Calculated properties

With PET-OMat-S (machine-learned potential), we obtain for MoWN2 (space group P3m1) (remark: without LO-TO splitting) a highest-frequency Γ mode without LO–TO splitting of 684 cm⁻¹. Calculations on AgP2VSe6 (space group C2) with rev-vdW-DF2 yield a formation energy of -0.23 eV per atom. Calculations on Ni5PtCoFe (space group P4/mmm) (uniaxial [110] strain of +2.4%) with DFT-PBEsol yield a total magnetic moment per atom of 1.04 μB per atom. With HSE06@PBE, we obtain for ZnBaAsF (space group P4/nmm) a calculated band gap of 0.95 eV. With DFT (LDA), we obtain for Al3ScC3 (space group P6_3/mmc) (remark: without LO-TO splitting) a highest-frequency Γ mode without LO–TO splitting of 801 cm⁻¹. Calculations on raspite (PbWO4) (space group P21/c) (-0.5% uniaxial strain along [100]) with hybrid DFT (HSE06) yield a calculated band gap of 3.60 eV. In experiments on unstrained PbWO4 (P21/c), the optical gap is 3.75 eV (6 K, exciton band from reflectance with Kramers-Kronig analysis). Calculations on MgGeO2 (space group Cmc2_1) with HSE06@PBE yield a calculated band gap of 2.77 eV. With MACE-MPA-0 (machine-learned potential), we obtain for Al3Cu3AgPt5 (space group P2/m) a bulk modulus B_0 of 182 GPa.